Calculated properties

Task: estimate the r²SCAN, for the best-conducting or the mean polarisation result for LiNbPd2 (Fm-3m) (remark: above a zero of ε1 at 1.75 eV that is too damped to count).
Answer: energy of the lowest plasmon for the best-conducting or the mean polarisation 10.66 eV

Q: What does r²SCAN+D4 give for Mo2PoO8 (P-3m1)?
A: The density is 5.21 g/cm³ and the energy above competing phases is 38 meV/atom.

Task: estimate the PBEsol result for LiPt2In (P4/mmm).
Answer: phonon-limited resistivity at 300 K 4.6 μΩ cm

Task: estimate the PBEsol result for NbReSi (P-62m).
Answer: density 11.60 g/cm³ and states at Fermi level 0.76 per eV per atom

Q: What does r2SCAN give for BaPd2Cd2 (I4/mmm)?
A: The density is 7.94 g/cm³, the energy above competing phases is 25 meV/atom, the cohesive energy is 2.98 eV/atom and the states at Fermi level is 0.34 per eV per atom.

Q: What does r2SCAN give for ε-ZrH2?
A: The volume is 9.2 Å³ per atom.
Experimentally, it has a volume of 9.09 Å³/atom (diffraction).

Q: What does r²SCAN+U give for quadruple perovskite CaCu3Mn4O12?
A: The volume is 9.3 Å³ per atom.
Experiment gives it a volume of 9.49 Å³/atom (diffraction).

Q: What does r²SCAN+rVV10 give for BiCuSe2 (Pnma)?
A: The formation energy is -0.31 eV per atom.
In the lab, BiCuSe2 (phase not stated) shows a formation enthalpy of -105.9 kJ/mol (298 K, EMF).

Task: estimate the r2SCAN result for Ta4NiH5 (I-4m2).
Answer: formation energy -0.12 eV per atom

Q: What does HSE06 give for Cs2SiSb2 (Ibam)?
A: The calculated band gap is 1.20 eV.

Task: estimate the r²SCAN, for the best-conducting or the mean polarisation result for SrCuSi (P-6m2).
Answer: photon energy at which transitions between bands give an ε2 of 1 for the best-conducting or the mean polarisation 0.43 eV and energy of the lowest plasmon for the best-conducting or the mean polarisation 3.09 eV

Task: estimate the r2SCAN result for Sc2Ru6C (Fm-3m).
Answer: mean absorption of a small sphere in water from 700 to 1350 nm 4.0 μm² per μm³ and mean absorption of a small sphere in water from 400 to 700 nm 12.8 μm² per μm³

Q: What does Boltzmann equation in PET-MAD, on a structure that the potential relaxed and DFT didn't give for K5Sb3 (Cmcm) (temperature: 300)?
A: The mean lattice thermal conductivity at 300 K by the Boltzmann equation in a learned potential is 0.62 W/(m K), the lattice thermal conductivity in its best direction at 300 K by the Boltzmann equation in a learned potential is 0.84 W/(m K), the lattice thermal conductivity in its worst direction at 300 K by the Boltzmann equation in a learned potential is 0.42 W/(m K), the ratio of the best direction's lattice thermal conductivity to the worst's at 300 K by the Boltzmann equation in a learned potential is 2.01, the mean lattice thermal conductivity with one isotope of each element at 300 K by the Boltzmann equation in a learned potential is 0.62 W/(m K) and the mean width of the phonons, as a share of their frequency, at 300 K by the Boltzmann equation in a learned potential is 4.6 %.

Q: What does r2SCAN give for Li2OsSi (R-3m)?
A: The formation energy is -0.26 eV per atom.

Task: estimate the r²SCAN+rVV10 with independent particles and r²SCAN+rVV10's gap, where absorption reaches 1 per μm result for BaPdS2 (Cmcm).
Answer: photon energy at which absorption reaches 1 per μm 1.08 eV

Q: What does HSE06, on the structure from r²SCAN, of the electrons alone, at long wavelengths give for Sc2CO (R-3m)?
A: The birefringence in HSE06 is 0.128 and the refractive index in HSE06 is 2.507.

Q: What does r2SCAN give for Ca3In (Fm-3m)?
A: The formation energy is -0.28 eV per atom.

Q: What does r2SCAN give for Ti2TaH2 (I4/mmm)?
A: The volume is 11.5 Å³ per atom.

Task: estimate the anisotropic Eliashberg theory in PBEsol result for Zr6ReBi2 (P-62m).
Answer: superconducting temperature by anisotropic Eliashberg theory 14.1 K

Q: What does PBEsol give for V3IrB4 (I-4m2)?
A: The resistivity at 300 K of a square wire 8 nm wide is 48.7 μΩ cm.

Q: What does r2SCAN give for AgAuGa2Te4 (I-4)?
A: The volume is 30.3 Å³ per atom.

Task: estimate the PBEsol result for ScGa (Cmcm).
Answer: formation energy -0.64 eV per atom

Q: What does r2SCAN give for YNbB4 (P6/mmm)?
A: The volume is 10.4 Å³ per atom.

Task: estimate the r2SCAN result for Sc2Zr3O9 (P-1).
Answer: magnetic moment 0.00 μB per atom

Task: estimate the r2SCAN result for MoH2 (Fm-3m).
Answer: magnetic moment 0.00 μB per atom

Task: estimate the r2SCAN result for Li2IrN (P6/mmm).
Answer: volume 12.5 Å³ per atom

Q: What does r2SCAN give for ThPd2 (Cmcm)?
A: The spin polarisation of the current, negative for the minority spin is 0.0 %.

Q: What does r2SCAN give for TlCrF4 (P4/mmm)?
A: The magnetic moment is 0.00 μB per atom.

Task: estimate the PBEsol result for Y4MgAg3 (Im-3m).
Answer: logarithmic mean energy of the phonons that couple 9.7 meV, London penetration depth without defects 80 nm, coherence length without defects 1179 nm and product of λ and the phonons' mean square energy 69 meV²

Q: What does r2SCAN give for RbSrBiO3 (P-3)?
A: The formation energy is -1.96 eV per atom.

Q: What does r²SCAN+rVV10 give for PbSe (Cmcm)?
A: The magnetic moment is 0.00 μB per atom.

Q: What does r²SCAN+rVV10 give for CsBr2Cl (P4/mmm)?
A: The volume is 46.1 Å³ per atom.